formula; symmetry; system; measured; theory; remark; result
Ge₃Si₇; #160; -; -; DFT (LDA); -; hole mass (harmonic mean over directions) 0.176 m_e
Pd-Ni compound Pd₄Ni₃; #166; spin polarization neglected; -; DFT-PBEsol; doubtful; density of states within about 0.4 eV of the Fermi level 1.894 states/eV per atom
Mo-Co-Al compound MoCo₂Al; #225; under uniaxial strain of +1.5% in the [001] direction; -; DFT (LDA); -; volume 11.9 Å³/atom
manganese nickel silver phosphide (Mn₃Ni₂AgP₃); #38; -; -; DFT-r2SCAN; -; "density of states within about 0.2 eV of the Fermi level 0.657 states/eV per atom; spin polarisation near the Fermi level -31.37 %; largest spin moment on one atom 3.225 μB"
Ni-Cu-Sn compound Ni₂CuSn; #216; under 1.5 GPa; Ni2CuSn (Fm-3m) at ambient pressure: volume 13.05 Å³/atom (diffraction); DFT-PBEsol; -; volume 12.8 Å³/atom
In3AlGaN2P3; Cm; -; -; DFT-PBE; -; formation energy -0.20 eV/atom
CdZn2Te3; C2221; +1.5% biaxial strain in the (100) plane; -; DFT-r2SCAN; -; "longest distance from Zn to its first shell of neighbours 2.680 Å; strain normal to the (100) plane -1.790 %"
In₅BP₆; #8; -; -; DFT-PBEsol; -; lowest optical phonon at the zone centre (negative if imaginary) 58.17 cm⁻¹